Simulation summary

Crystal & Symmetry & Case & Functional & Remark & Result & measured \\
\hline
YScAlN$_{3}$ & #156 & - & PET-OMat-S (machine-learned potential) & - & B$_{0}$ 186 GPa & - \\
ZrSnS4 & C2/m & sheet, 1 layer & DFT (LDA) & - & E$_{form}$ -0.99 eV atom⁻¹ & - \\
(10$\bar{1}$0)-oriented Ba$_{2}$TiNbS$_{6}$ surface & #164 & slab thickness = 17.3 Å & DFT (LDA) & - & γ$_{surf}$ 0.38 J/m2 & - \\
(010)-oriented Y$_{2}$Al$_{3}$SnSi surface & #8 & slab thickness = 4.1 Å & DFT-r2SCAN & doubtful: it includes the strain energy of another functional's geometry & γ$_{surf}$ 1.14 J/m2 & - \\
NbSnS$_{2}$ & #194 & substitutional Se on the S site (Se$_\text{S}$), 1 out of 16 & DFT-r2SCAN & doubtful & average DOS within approximately ±0.4 eV of the Fermi level 0.324 states/eV per atom & - \\
InAlCO & P3m1 & (11-20) surface, 8.5 Å film & DFT-PBEsol & - & γ$_{surf}$ 1.17 J/m2 & - \\
YLuTa$_{2}$O$_{8}$ & #5 & neutral interstitial Y (Y$_\text{i}$), relative to the pure elements, supercell of 24 atoms & RPBE & doubtful: it includes the strain energy of another functional's geometry & E$_{f}$ 3.93 eV & - \\
(100)-oriented tetragonal HfH$_{2}$ surface & - & slab thickness = 8.7 Å & optB88-vdW & - & average DOS within approximately ±0.2 eV of the Fermi level 0.366 states/eV per atom & - \\
fcc Co & - & - & EAM (force field) & - & G$_{H}$ 83.96 GPa; Young's modulus (Voigt–Reuss–Hill average) 220.5 GPa; C$_{11}$ 273.0 GPa; C$_{12}$ 158.9 GPa; C$_{44}$ 108.8 GPa; Voigt-Reuss-Hill Poisson ratio ν$_{VRH}$ 0.313 & Young's modulus = 199.7 GPa (β (fcc), 298 K), C11 = 225 GPa (298 K), C12 = 160 GPa (298 K), C44 = 92 GPa (298 K), Poisson's ratio = 0.337 (β (fcc), 298 K); Co (P63/mmc): shear modulus = 77.5 GPa (0 K) \\
MgCdF$_{4}$ & #65 & substitutional O on the F site (O$_\text{F}$) (4-fold site), doped with 25% oxygen and biaxially strained by +1.5% in the (010) plane (tetragonal {110}) & PW91 & - & total magnetic moment per cell 1 Bohr magnetons; maximum site-projected spin moment 0.524 Bohr magnetons & - \\
(11$\bar{2}$0)-oriented MgHgS$_{2}$ surface & #160 & slab thickness = 6.1 Å & DFT (LDA) & - & γ$_{surf}$ 0.55 J/m2 & - \\
Tl$_{2}$SiF$_{6}$ & #225 & neutral Tl monovacancy (V$_\text{Tl}$), 36-atom host supercell & DFT-PBEsol & - & average outward movement of the atoms coordinating the defect site 0.253 Å; largest atomic shift in the host crystal 0.296 Å & - \\
(110)-oriented monoclinic In$_{2}$Ge$_{2}$O$_{7}$ surface & - & slab thickness = 10.6 Å & DFT-PBE & - & ⟨d$_{NN}$⟩ 1.847 Å; separation of the film's two opposite outermost atomic planes 9.928 Å; minimum atomic pair distance r$_{min}$ 1.759 Å & - \\
Ge$_{3}$Si$_{2}$ & #166 & neutral Ge antisite on the Si site (Ge$_\text{Si}$) (next to 4 Ge), 30-atom host supercell & HSE06@PBE & doubtful & calculated maximum bandgap in the neighbourhood of the Fermi energy 0.992 eV; calculated highest occupied to lowest unoccupied eigenvalue gap 0.992 eV & Si0.4Ge0.6 (alloy, amorphous): optical gap = 1.41 eV (film, hydrogenated alloy) \\
ZnSnO$_{2}$ & #8 & - & DFT-PBEsol & - & hole eff. mass (directional harmonic avg.) 0.348 m_e & - \\
(101)-oriented φ-AgIn$_{2}$ surface & #140 & slab thickness = 4.5 Å & DFT-PBE & - & ⟨d$_{NN}$⟩ 2.921 Å; separation of the film's two opposite outermost atomic planes 3.241 Å; minimum atomic pair distance r$_{min}$ 2.910 Å & - \\